First-principles data

crystal & space group & system & theory & remark & result & measured \\
\hline
tetragonal BaO & No. 136 & - & SevenNet-0 (machine-learned potential) & without LO-TO splitting & highest phonon wavenumber at q = 0 (without LO–TO splitting) 351 1/cm & BaO (Fm-3m): highest zone-centre phonon = 146 cm⁻¹ (infrared TO mode) \\
monoclinic TaNbWCu3 & No. 6 & - & r²SCAN & - & cell volume per atom 14.4 Å3/atom & - \\
rhombohedral ordered Si0.25Ge0.75 & No. 166 & - & r²SCAN & - & calculated VBM–CBM gap 0.61 eV & - \\
quaternary Heusler VFeCoSi & - & - & PBEsol & - & crystallographic density Dx 7.384 g/cm³; average nearest-neighbor distance ⟨dNN⟩ 2.419 angstrom; lattice constant a 5.586 angstrom; average distance from the V site to its 8 nearest neighbors 2.419 angstrom & - \\
cubic RhAsSe & No. 198 & under biaxial strain of +1.5% in the (111) plane, other dimensions fixed & PBEsol & - & static dielectric constant κ 27.2 & - \\
tetragonal BaMoSe4 & No. 88 & - & PET-OMAD-S (machine-learned potential) & - & cell volume per atom 30.4 Å3/atom & - \\
tetragonal Ti2Ru4AgAl3 & No. 99 & - & MVS & - & density of states N(E) averaged over approximately EF ± 0.2 eV 0.393 states/eV per atom & - \\
orthorhombic Ti3NbC2N2 & No. 25 & - & r²SCAN & - & total magnetic moment per atom 0.20 μB per atom & - \\
trigonal InAl2AsP2 & No. 156 & - & PET-MAD-S 1.6 (machine-learned potential) & - & E_f -0.57 eV atom⁻¹ & - \\
orthorhombic Ge2Sn2Si3C & No. 38 & - & r²SCAN & - & average bond length from Sn to its 2 closest atoms 2.421 angstrom & - \\
MnP-type WP & - & - & HSEsol & - & density of states N(E) averaged over approximately EF ± 0.2 eV 0.288 states/eV per atom & - \\
trigonal GaSi5 & No. 164 & - & PBEsol & - & cell volume per atom 14.7 Å3/atom & - \\